{"compound": "CsCl-type RuSi", "space_group": "Pm-3m, #221", "method": "GGA-PBE", "remark": "doubtful", "density of states within about 0.2 eV of the Fermi level [states/eV per atom]": 0.140}
{"compound": "B20 MnSi", "space_group": "P2_13, #198", "method": "GGA-PBEsol", "density of states within about 0.2 eV of the Fermi level [states/eV per atom]": 0.673, "spin polarisation near the Fermi level [%]": -38.55, "largest spin moment on one atom [μB]": 0.924, "lab value": "ordered moment 0.4 μB (cubic B20, for Mn, 0 K)"}
{"compound": "HfZrSi2", "space_group": "Pmc2_1, #26", "method": "GGA-PBEsol", "density of states within about 0.2 eV of the Fermi level [states/eV per atom]": 0.252}
{"compound": "orthorhombic NiGe(100)", "space_group": "Pnma, #62", "system": "t_film = 10.7 Å", "method": "GGA-PBEsol", "density of states within about 0.2 eV of the Fermi level [states/eV per atom]": 0.442}
{"compound": "TaMoS4", "space_group": "Cm, #8", "method": "revPBE", "density of states within about 0.2 eV of the Fermi level [states/eV per atom]": 0.445}
{"compound": "MoPBr", "space_group": "R3m, #160", "system": "sheet, 2 monolayers", "method": "PBE+D3(BJ)", "density of states within about 0.2 eV of the Fermi level [states/eV per atom]": 0.536}
{"compound": "TaWMo2S8", "space_group": "Cm, #8", "system": "sheet, 1L", "method": "DFT-LDA", "density of states within about 0.2 eV of the Fermi level [states/eV per atom]": 0.270}
{"compound": "LuLaTe6", "space_group": "Amm2, #38", "system": "sheet, 2 monolayers", "method": "PBE+D3", "remark": "doubtful", "density of states within about 0.2 eV of the Fermi level [states/eV per atom]": 0.247}
{"compound": "CdO(001)", "space_group": "Fm-3m, #225", "system": "t_film = 21.2 Å", "method": "GGA-PBEsol", "density of states within about 0.2 eV of the Fermi level [states/eV per atom]": 0.053}
{"compound": "Ru", "system": "(0001) film, thickness t ≈ 9 Å", "method": "GGA-PBEsol", "density of states within about 0.2 eV of the Fermi level [states/eV per atom]": 1.242}
{"compound": "FeB-type TiSi(010)", "system": "t_film = 7.2 Å", "method": "DFT-LDA", "density of states within about 0.2 eV of the Fermi level [states/eV per atom]": 0.672}
{"compound": "Ge4Si3C", "space_group": "R3m", "system": "(11-20) surface, 9.4 Å film", "method": "DFT-LDA", "density of states within about 0.2 eV of the Fermi level [states/eV per atom]": 0.239}
{"compound": "γ-MoC", "method": "GGA-PBE", "density of states within about 0.2 eV of the Fermi level [states/eV per atom]": 0.216, "mean Fermi velocity [10⁵ m/s]": 5.506}
{"compound": "VSeTe", "space_group": "P-3m1", "method": "DFT-LDA", "remark": "doubtful", "density of states within about 0.2 eV of the Fermi level [states/eV per atom]": 0.641, "spin polarisation near the Fermi level [%]": -10.05}
{"compound": "MgPb", "space_group": "Pmma", "system": "(001) surface, 16.0 Å film", "method": "GGA-PBEsol", "density of states within about 0.2 eV of the Fermi level [states/eV per atom]": 0.477}
{"compound": "rhombohedral Bi", "space_group": "R-3m, #166", "method": "WC", "remark": "doubtful", "density of states within about 0.2 eV of the Fermi level [states/eV per atom]": 0.049}
{"compound": "fcc Ir(001)", "space_group": "Fm-3m, #225", "system": "t_film = 5.8 Å", "method": "WC", "density of states within about 0.2 eV of the Fermi level [states/eV per atom]": 1.179}
{"compound": "ZrTe2", "space_group": "P-3m1, #164", "system": "sheet, 5 monolayers", "method": "DFT-LDA", "density of states within about 0.2 eV of the Fermi level [states/eV per atom]": 0.343}
{"compound": "Hf2ZrSe5Te", "space_group": "Cm, #8", "system": "sheet, 1L", "method": "PBE+D3(BJ)", "remark": "doubtful", "density of states within about 0.2 eV of the Fermi level [states/eV per atom]": 0.111}
{"compound": "CrSn2", "system": "(0001) film, around 10 angstroms thick, outermost chromium swapped out for molybdenum", "method": "GGA-PBEsol", "density of states within about 0.2 eV of the Fermi level [states/eV per atom]": 0.758, "spin polarisation near the Fermi level [%]": 0.12, "largest spin moment on one atom [μB]": 2.830}
{"compound": "MnFe2Co", "space_group": "P4mm, #99", "method": "GGA-PBEsol", "density of states within about 0.2 eV of the Fermi level [states/eV per atom]": 0.760, "mean Fermi velocity [10⁵ m/s]": 2.371, "spin polarisation near the Fermi level [%]": 49.97, "largest spin moment on one atom [μB]": 2.572}
{"compound": "TaW3", "space_group": "Fm-3m", "system": "(110) surface, 4.5 Å film", "method": "GGA-PBE", "density of states within about 0.2 eV of the Fermi level [states/eV per atom]": 0.896}
{"compound": "BaSr", "space_group": "Cmmm, #65", "method": "revPBE+D3(BJ)", "density of states within about 0.2 eV of the Fermi level [states/eV per atom]": 1.093, "mean Fermi velocity [10⁵ m/s]": 3.375}
{"compound": "L12 MnPt3(111)", "system": "t_film = 6.7 Å", "method": "PW91", "density of states within about 0.2 eV of the Fermi level [states/eV per atom]": 1.021, "spin polarisation near the Fermi level [%]": -5.93, "largest spin moment on one atom [μB]": 4.113}